Calculated properties

InAgSe2 in P-421m was studied in PET-OMat-S+D3(BJ) (machine-learned potential), where its shear modulus (Hill average) equals 15.40 GPa, its Young's modulus (Hill average) equals 42.05 GPa, its elastic constant C11 equals 66.60 GPa, its elastic constant C12 equals 44.35 GPa, its elastic constant C13 equals 40.43 GPa and its elastic constant C33 equals 87.52 GPa.
CaPbAl2O5 in Cm was studied in r2SCAN, where its onset of strong absorption (10 per μm) equals 3.365 eV, its reflectance at 589 nm equals 14.19 %, its refractive index at 589 nm equals 2.208, its extinction coefficient at 589 nm equals 0.000, its refractive index at 193 nm equals 2.185 and its extinction coefficient at 193 nm equals 1.029.
Within LDA, beta-cristobalite SiO2 in I-42d (+2.4% biaxial strain in the (100) plane) is found to have a theoretical smallest direct gap of 6.071 eV. Experiment gives unstrained SiO2 (P42/mnm) an optical gap of 8.75 eV (single crystal, 290 K, optical absorption threshold).
Within HSE06, ordered SnSe0.25S0.75 in Pm ((010)-plane biaxial strain: -2.4%) is found to have a longest distance from Se to its first shell of neighbours of 3.245 Å.
Within r2SCAN, PbCdSe2 in P63mc (under uniaxial strain of -3% in the [11-20] direction) is found to have a mean transverse strain of 0.986 %.
Within r2SCAN, Nb3B2 in P4/mbm ((001)-plane biaxial strain: +2.4%) is found to have a volume of 13.1 Å³/atom.
Within HSE06, Ga6NP4As in P3m1 is found to have a volume of 19.2 Å³/atom.
Within r2SCAN+rVV10, PtAg3 in Pm-3m is found to have a volume of 16.4 Å³/atom.